Calculated properties

| Compound | Space group | System | Method | Remark | Result | expt. |
|---|---|---|---|---|---|---|
| ordered Sn0.25Ge0.25Si0.5O2 | Imm2 | at 5 GPa | GGA-PBEsol | - | largest O–ligand distance in the first coordination shell 2.003 Å; ΔV/V -2.009 % | - |
| HfN3TiZr | P3m1 | - | PET-MAD-S 1.6 (machine-learned potential) | - | lowest optical-branch frequency at the BZ center (negative for an imaginary mode) 115.5 cm^-1 | - |
| Cu3Mn4O12Sr | Im-3 | - | r²SCAN | - | total magnetic moment per atom 0.75 μB per atom | - |
| O4SiZr | I4_1md | - | GGA-PBEsol | - | formation energy -2.99 eV atom⁻¹ | O4SiZr (phase not stated): formation enthalpy -2036 kJ/mol, or -3.517 eV/atom (298 K) |
| vacancy-ordered double perovskite Br6Rb2Sn | Fm-3m | -2.25% biaxial strain in the (001) plane, other dimensions held | GGA-PBEsol | doubtful | hole conductivity effective mass (directional harmonic mean) 0.946 m_0 | - |
| Bi2Hg3 | Pn-3m | - | GGA-PBE | - | volume per atom 36.0 Å³ per atom | - |
| CCrP | R-3m | - | PET-OMat-S (machine-learned potential) | doubtful: it includes the strain energy of another functional's geometry | formation energy 0.44 eV atom⁻¹ | - |
| ordered Mg0.5Cd0.5Si0.5Ge0.5O3 | R3 | +2.25% biaxial strain in the (0001) plane, other dimensions held | MACE-MPA-0 (machine-learned potential) | - | strain energy 15.16 meV atom⁻¹; mean in-plane stress σ∥ (positive = tensile) 9.964 GPa | - |
| CrCl3 | - | sheet, -1.5% biaxial strain in its plane | HSE | - | total magnetic moment per atom 0.75 μB per atom | - |
| K2O9Si4 | P-1 | - | GGA-PBEsol | - | lattice constant a 4.968 Å; b-axis lattice constant 8.397 Å; lattice parameter c 12.26 Å; calculated density 2.307 g/cm^3; average nearest-neighbor distance ⟨dNN⟩ 1.750 Å; d_min(K–first shell) 2.662 Å | K2O9Si4 (phase not stated): density 2.335 g/cm³ |
| CoMnTe4Zr12 | P-62m | +2% biaxial strain in the (0001) plane | DFT-LDA | - | volume per atom 20.5 Å³ per atom | - |
| O3Sc2 | R-3c | at 4 GPa | GGA-PBE | doubtful | hole conductivity effective mass (directional harmonic mean) 1.386 m_0 | - |
| Al2Ga3InN6 | P-4m2 | +1.5% biaxial strain in the (001) plane | GGA-PBE | without LO-TO splitting | highest-frequency Γ mode without LO–TO splitting 728 cm^-1 | - |
| fluorite-type Al2Pt | Fm-3m | -1% biaxial strain in the (001) plane | GGA-PBEsol | - | volume per atom 17.1 Å³ per atom | unstrained Al2Pt (Fm-3m): volume 17.20 Å³/atom (diffraction) |
| AgAuCd2 | Fm-3m | on the lattice of AuAgZn2 | MACE-MPA-0 (machine-learned potential) | - | lowest optical-branch frequency at the BZ center (negative for an imaginary mode) 132.1 cm^-1 | - |
| AlHf2LiO6 | Pmm2 | on the lattice of LiAlTi2O6 | GGA-PBEsol | - | calculated smallest direct gap 3.014 eV | - |